DFT results

formula  space group  system  experimental value  functional  result
ScZr₃N₄  C2/m  -  -  r²SCAN  crystal density 6.55 g/cc; decomposition energy (negative if stable) 6 meV atom⁻¹; cohesive energy E_c 7.05 eV atom⁻¹; DOS(E_F) 0.28 per eV per atom
Rb₃ScCl₆  Fm3̄m  -  volume = 30.52 Å³/atom (293 K, diffraction)  r²SCAN  volume per atom 34 Å³/atom
CoGaSn  Pnma  -  -  PBEsol+DMFT at 600 K with a fixed double counting, paramagnetic  computed paramagnetic-phase band gap from dynamical mean-field theory 0.0 eV; m*/m_DFT from DMFT 1.33; DMFT electronic specific heat coefficient per formula unit 6.7 mJ/(mol K²); maximum DMFT instantaneous local moment √⟨m_z²⟩ 1.37 μ_B; maximum single-axis long-lived local moment of the paramagnetic phase from DMFT 0.16 μ_B
bcc cobalt  -  -  Co (P63/mmc): bulk modulus = 191.4 GPa (isothermal)  r²SCAN  bulk modulus K 209 GPa
ordered Mg₀.₂Hg₀.₄Cd₀.₄Te  I4̄m2  -  -  HSE  computed energy band gap 1.2 eV
Tl₂Pt₂O₇ pyrochlore  -  -  -  HSE  computed energy band gap 1.9 eV
CsBeAsO4  Pna21  (210) surface  -  r²SCAN  surface energy per unit area 0.5 J/m2
(112̄0) GaSnO₃ surface  P3̄1m  -  -  GGA-PBEsol  surface energy per unit area 0.9 J/m2
thorium(IV) nitride  R3̄m  -  -  r2SCANh  total magnetic moment per atom 0.0 μB/atom
lead pyrovanadate  P2₁/c  -  density = 6.31 g/cm³ (chervetite, measured specific gravity)  r2SCAN+U+rVV10  crystal density 6.49 g/cc; decomposition energy (negative if stable) -20 meV atom⁻¹
ordered MgSe₀.₈S₀.₂  Immm  -  -  diffusion Monte Carlo on cohesion (with LDA's fixed nodes)  DMC atomization energy per atom 3.65 eV atom⁻¹
Sr2Mg(CO3)3  P31c  -  -  HSE  computed lowest direct bandgap 6.76 eV
Mn2VGa  Fm-3m  (110) surface  -  r²SCAN  WF 4.5 eV
Ba3Nb2O2(PO4)4  P-1  -  -  r2SCAN+rVV10  shear modulus 21 GPa; elastic modulus (E) 56 GPa
β-CsBiS2  P21/c  -  -  r2SCAN+rVV10  formation energy per atom -0.9 eV atom⁻¹
TbRhO3  Pnma  -  -  r2SCAN+U  formation energy per atom -2.5 eV atom⁻¹
ordered Hf₀.₅Ti₀.₅N  P4/mmm  -  -  r²SCAN  shear modulus 181.4 GPa; elastic modulus (E) 448 GPa
inverse perovskite Sc₃InN  -  compare: mixture  -  RPBE against the same mixture relaxed again  ΔE_RPBE vs. competing-phase mixture -116 meV atom⁻¹
Cu₂CdGeTeSe₃  Cm  -  -  r2SCAN+rVV10  crystal density 5.84 g/cc; decomposition energy (negative if stable) 18 meV atom⁻¹; cohesive energy E_c 3.36 eV atom⁻¹
Mo₁₅Se₁₉  P6₃/m  -  -  r²SCAN  total magnetic moment per atom 0.0 μB/atom
ordered AgGaTe₁.₅Se₀.₅  C2  -  -  TASK  computed difference between the minimum direct gap and the fundamental gap with the TASK functional 0.00 eV
SrAu2In2  Pnma  -  -  GGA-PBEsol  shear modulus 20 GPa; elastic modulus (E) 55 GPa
TaCoSi  Pnma  -  -  r²SCAN  formation energy per atom -0.7 eV atom⁻¹
La3BiO6  P21/m  -  -  r²SCAN  bulk modulus K 113 GPa
barium chromate(V)  C2  -  -  spin-polarised G0W0 from HSE06 (with r2SCAN+U's spin-orbit coupling added)  conduction band edge spin splitting (HSE06+G0W0 with SOC) 0.58 eV; HSE06+G0W0 band gap with spin-orbit coupling 2.78 eV; E(lowest empty d) − E_CBM (G₀W₀/HSE06 + SOC) 0.00 eV
Hf₃Si₂  P4/mbm  -  -  revTPSS  volume per atom 18 Å³/atom
ordered Zr₀.₂Ti₀.₈Be  P4/mmm  -  -  r²SCAN  crystal density 4.13 g/cc; decomposition energy (negative if stable) 44 meV atom⁻¹; cohesive energy E_c 4.49 eV atom⁻¹; DOS(E_F) 0.21 per eV per atom
ordered Cd₀.₅Zn₀.₅Se₀.₅S₀.₅  R3m  -  -  r2SCAN+rVV10  bulk modulus K 65 GPa
iron(II) oxide  C2/c  -  -  r2SCAN+U+rVV10  computed lowest direct bandgap 1.80 eV
Cs2In2As2O  C2/m  -  -  HSE06, with r2SCAN's spin-orbit correction  computed energy gap of the cell's light-absorbing material 1.68 eV
Cr₃Ir₇  Amm2  -  -  r²SCAN  formation energy per atom -0.2 eV atom⁻¹
Fe₁₃Co₂  C2/m  -  -  r²SCAN  site magnetic moment (max.) 2.86 μ_B; spontaneous magnetization 2.54 T; magnitude of the spin polarisation of the Fermi-level density of states 63 %; FM stabilisation energy against the most favourable competing order 106.4 meV per magnetic atom